formula; symmetry; case; functional; remark; result; experiment
Li2SnSe3; C2/m, #12; -; r2SCAN; -; average volume per atom 21 Å3/atom; Li2SnSe3 (Cc): volume 25.08 Å³/atom (173 K, diffraction)
Ag2ZnSiTe4; I-4; -; Boltzmann equation in r2SCAN+rVV10; -; "wave-like tunneling fraction of the lattice thermal conductivity at 300 K from the Boltzmann transport equation with r2SCAN 8.68 %; ratio of maximum to minimum directional lattice thermal conductivity at 300 K from the Boltzmann transport equation with the r2SCAN functional 1.14; κ_lat along the lowest-conductivity axis (T = 300 K, BTE, r²SCAN) 0.96 W m⁻¹ K⁻¹; mean fractional phonon linewidth at T = 300 K from r²SCAN Boltzmann transport calculations 3.77 %; orientation-averaged phonon thermal conductivity at 300 K from r²SCAN Boltzmann transport calculations 1.05 W m⁻¹ K⁻¹"; -
Ca2YAu3; Cmcm; spin-orbit: if heavy; the Boltzmann equation for a metal (on r2SCAN's electron-phonon coupling, with PBEsol's spin-orbit correction); -; "phonon-limited electrical resistivity at 300 K 25.36 μΩ-cm; r2SCAN electron-phonon resistivity at 300 K in the lowest-resistivity direction, including any SOC correction 17.61 μΩ-cm; ratio of worst-direction to best-direction resistivity in r2SCAN, after any SOC correction 1.87; r2SCAN electron mean free path at 300 K, including any spin-orbit correction 9.9 nm; Drude relaxation time at 300 K (r2SCAN, with any spin-orbit correction) 16.7 fs; 300 K resistivity of 8-nm-wide square nanowires from r2SCAN, corrected for spin-orbit interaction where applicable 30.9 μΩ-cm"; -
In5Sn2Bi5; C2/m, #12; -; r2SCAN+rVV10; -; "shear elastic modulus 6 GPa; E-modulus 18 GPa"; -
CuGaTe2; I-42d, #122; temperature: 300; Boltzmann equation in PET-MAD, on a structure that the potential relaxed and DFT didn't; -; "MLIP-BTE ⟨κ_lat⟩ at 300 K 12.11 W m⁻¹ K⁻¹; largest principal value of the lattice thermal conductivity tensor at 300 K (machine learning interatomic potential, phonon BTE) 12.12 W m⁻¹ K⁻¹; lattice thermal conductivity along the least conductive direction at 300 K (BTE, machine-learned potential) 12.09 W m⁻¹ K⁻¹; MLIP-based Boltzmann-transport lattice thermal conductivity anisotropy (highest/lowest direction) at 300 K 1.00; isotopically pure mean κ_L at 300 K (MLIP, BTE) 12.38 W m⁻¹ K⁻¹; average phonon linewidth-to-frequency ratio at 300 K from the Boltzmann transport equation with a machine-learned interatomic potential 1.14 %"; thermal conductivity 5.5 W/(m K) (polycrystal, 97% dense, 300 K, absolute steady-state method)
MgPd5Te; P4/mmm, #123; -; PBEsol; -; incompressibility 146 GPa; -
Cd2Sn2As3P; C2; -; G0W0 from r2SCAN (with r2SCAN's spin-orbit coupling added); -; "calculated spin-orbit-corrected G0W0 minimum direct gap 0.34 eV; calculated energy of the minimum direct gap above E_g in G₀W₀ with SO coupling 0.00 eV"; -
LaVN3; C2/m, #12; -; r2SCAN; -; net magnetization 0.0 μB per atom; -
Sc3NCl3; R-3, #148; -; r2SCAN+rVV10; -; heat of formation -2.1 eV/atom; -
Hf5Bi4; P6_3/mcm, #193; -; r2SCAN, intrinsic part, bands filled at 300 K; -; "spin-Hall conductivity (SHC) at the r²SCAN level -891 ħ/e S/cm; unconventional spin Hall conductivity (r²SCAN, spin polarisation along the spin flow) 123 ħ/e S/cm"; -
Li2BaSiTe4; I-42m, #121; -; perturbation theory (r2SCAN); -; ion-clamped dielectric constant passed to AMSET 6.0; -
Zr3Ag; Pm-3m; -; r2SCAN; -; average volume per atom 21 Å3/atom; Zr3Ag (P4/mmm): volume 20.78 Å³/atom (diffraction)
HfVGe (114) surface; I4/mmm, #139; -; r2SCAN; -; work function 4.0 eV; -
SrAu2Ga2; P4/nmm, #129; -; Meep, on r2SCAN; -; "WGP ER (λ = 193 nm) 15.1 dB; WGP transmission T (λ = 193 nm) 26 %"; -
KSi2N3; Cmc2_1, #36; -; HSE06; -; calculated bandgap 5.1 eV; -
InSb2S3; P-3m1, #164; -; r2SCAN+rVV10; only rough, in a semimetal; second-largest principal plasma energy ħω_p as a fraction of the largest 1; -
CdZn2Se3; Cc, #9; -; a fit to the RPA's screening (on r2SCAN's bands); -; range-separation parameter of the model dielectric function 1.20 Å⁻¹; -
Mg2ZnO3; P-3m1, #164; -; HSE06; -; calculated bandgap 4.8 eV; -
BaSF; C2/m, #12; -; r2SCAN; -; average volume per atom 23 Å3/atom; volume 22.68 Å³/atom (293 K, diffraction)
ScGaO3; Pna2_1, #33; -; r2SCAN+rVV10; -; incompressibility 175 GPa; -
Au12HgSn6; R-3, #148; -; r2SCAN+rVV10; -; "second-largest principal plasma energy ħω_p as a fraction of the largest 1; fraction of incident solar radiation absorbed by a flat surface 27 %; visible light transmission (VLT) at 10 nm film thickness 22 %; localized surface plasmon resonance quality factor −ε_1/ε_2 at 1064 nm 0.67; reflectance (1064 nm) 77 %; reflectance contrast between polarisations at 1064 nm 4 points"; -
Ag4HgGe2S7; Cc; -; r2SCAN+rVV10; -; minimum r2SCAN+vdW frequency of the Γ-point optical and cell-doubling zone-boundary phonons 17 1/cm; -
Cs2CdSnTe4 (110) surface; I-42m, #121; -; r2SCAN; may be polar; surface energy γ 0.5 J/m2; -
Al2Sn2O7; C2/c, #15; -; G0W0 with spin-orbit coupling; -; calculated bandgap 5.0 eV; -